[PET-OMat-S (machine-learned potential)] γ-FeNaO2, relaxed from P212121 (remark: not the ground state): relative total energy (P41212 phase taken as zero) = 0.00 meV atom⁻¹
[DFT-PBE] ordered Hf0.5Zr0.5S2, sheet: calculated band gap = 1.21 eV
[HSE06@PBE] zinc-blende HfC in F-43m: calculated Eg (direct) = 1.060 eV
[rigid-ion Morse (force field)] ordered Ca0.5Sr0.5ZrO3 in #65: atomic volume = 13.7 Å^3/atom
[DFT-PBEsol] ordered Na0.5Li0.5Te in #194, pressure: 1.5 GPa: atomic volume = 26.8 Å^3/atom
[DFT-PBE] KNaSbNbO6 in #216, ε_biax = +1.5% in the (110) plane: atomic volume = 13.0 Å^3/atom
[DFT-PBEsol] Hf3ZrSe8 in P-4m2: crystal density = 7.538 g/cm^3, avg. NN distance rNN = 2.659 Å, length of lattice vector a = 4.570 Å, c = 13.28 Å, ⟨dNN⟩ (Se site, 2-fold coordination) = 2.660 Å
[DFT-r2SCAN] HfSiO4 in #186: calculated Eg (direct) = 5.360 eV
[PBE+D3(BJ)] SnCl4 in #13, ε_biax = +0.8% in the (001) plane: atomic volume = 27.5 Å^3/atom
[MACE-MPA-0 (machine-learned potential)] LaCaBaAsO6 in #216: lowest ω_opt(Γ) (< 0 if imaginary) = -157.6 1/cm
[rev-vdW-DF2] MnSbTe3 in #12: crystal density = 6.382 g/cm^3, avg. NN distance rNN = 2.727 Å, length of lattice vector a = 7.313 Å, lattice parameter b = 12.37 Å, c = 6.763 Å, conventional unit cell angle β = 107.8 deg
[DFT-PBEsol] BaSrHfZrO6 in Pmmm, -0.5% uniaxial strain along [001]: atomic volume = 14.2 Å^3/atom
[DFT (LDA)] In2Ga2AlN5 in R3m, +3% uniaxial strain along [11-20], other dimensions held: directional harmonic mean hole mass ⟨1/mh*⟩⁻¹ = 0.734 m0, elastic strain energy = 10.79 meV atom⁻¹, uniaxial stress (tension positive) = 11.11 GPa
[HSE06@PBE] ZrPbO3 in #38: calculated band gap = 3.68 eV
[DFT-r2SCAN] HfN in #194, uniaxial [0001] strain of +3.6%, laterally clamped: lowest ω_opt(Γ) (< 0 if imaginary) = 114.1 1/cm
[DFT-PBE] TiSnPb2O6 in #87, ε_biax = -2% in the (100) plane: c = 8.001 Å, crystal density = 8.697 g/cm^3, avg. NN distance rNN = 2.103 Å, shortest Sn–X distance (X in the first shell) = 2.052 Å, longest Sn–neighbour distance in the first coordination sphere = 2.086 Å, εzz (z normal to the (100) plane) = 1.802 %
[MACE-MPA-0 (machine-learned potential)] NbTi2CN2 in #164, ε_biax = -4.5% in the (0001) plane: elastic strain energy = 78.12 meV atom⁻¹, mean biaxial stress (tension positive) = -30.37 GPa
[DFT-PBEsol] NiPdSi2 in #99, pressure: 4.5 GPa: length of lattice vector a = 3.190 Å, c = 4.872 Å, crystal density = 7.411 g/cm^3, avg. NN distance rNN = 2.348 Å, shortest Ni–X distance (X in the first shell) = 2.297 Å, longest Ni–neighbour distance in the first coordination sphere = 2.756 Å
[DFT-PBEsol] ilmenite FeTiO3 in #148: density of states N(E) averaged over approximately EF ± 0.2 eV = 0.406 states/eV per atom, electron spin polarization in an energy window around EF = -100 %, maximum local spin moment = 3.542 Bohr magnetons [observed: ordered moment 4 μB (ilmenite, for Fe)]
[DFT-r2SCAN] Sc2YLaO6 in #123: ΔEf = -3.54 eV/atom
[DFT (LDA)] 1T-WS2 in #164, pressure: 1 GPa (remark: doubtful: it includes the strain energy of another functional's geometry): H − H(2H, trigonal prismatic) = 297.9 meV atom⁻¹
[DFT-PBE] VInO4 in #141: atomic volume = 12.8 Å^3/atom [observed: VInO4 (Cmcm): volume 13.53 Å³/atom (diffraction)]
[DFT-PBE] LiBaBi in P-62m (remark: without LO-TO splitting): ω_max(Γ) = 234 1/cm
[HSE06@PBE] ordered In0.75Ga0.25P0.75As0.25 in #25, (001) plane strained biaxially by +2.4%, remaining dimensions unchanged: calculated Eg (direct) = 0.898 eV